| Compound | Symmetry | Case | Method | Remark | Result | measured |
|---|---|---|---|---|---|---|
| ordered Ge1.5Si1.5N4 | Cc, monoclinic | neutral Si-on-Ge antisite (site 1 of 3), 28-atom supercell | PBE | - | average outward displacement of the defect's nearest neighbors -0.085 Å; largest displacement of a host atom 0.105 Å | - |
| C49-TiSi2(001) | - | film 8.9 angstroms in thickness | PET-MAD-S 1.6 (machine-learned potential) | - | specific surface energy 1.88 J m-2 | - |
| WO2 | P6_3/mmc, hexagonal | neutral O interstitial, O-rich case, periodic cell with 24 atoms | SCAN | doubtful: it includes the strain energy of another functional's geometry | defect formation energy 2.91 eV | - |
| CaI2(001) | Pnnm, orthorhombic | film 4.5 angstroms in thickness | r2SCAN | - | specific surface energy 0.19 J m-2 | - |
| ReAg2Cl6 | R-3 | sheet, 2 layers | rev-vdW-DF2 | - | magnetization M 0.33 μ_B/atom | - |
| Ba2CoO4 | Pnma, orthorhombic | - | PBEsol | not the ground state | largest single-site spin moment (m_max) 2.736 μ_B | Ba2CoO4 (P21/c): ordered moment 2.69 μB (for Co, at 5 K, by neutron diffraction, on a single crystal) |
| ScGe2SbTe5 | P3m1, trigonal | - | HSE06 | - | computed maximum bandgap in the neighbourhood of the Fermi energy 0.643 eV; computed energy gap between occupied and unoccupied states 0.643 eV | - |
| TiTaSi4 | F222 | (110) surface, 6.2 Å film | PET-MAD-S 1.6 (machine-learned potential) | - | specific surface energy 2.66 J m-2 | - |